Calculated properties

When C10H4N2S2 (P-1, no. 2) is calculated with HSE06+D3, the volume is 13 Å³/atom. Measurements on it find a volume of 12.78 Å³/atom (173 K, diffraction).
We ran SCAN on Al2CoIr (P4/mmm, no. 123) ((001) plane strained biaxially by +2%) and found that its net moment is 0.1 μB/atom.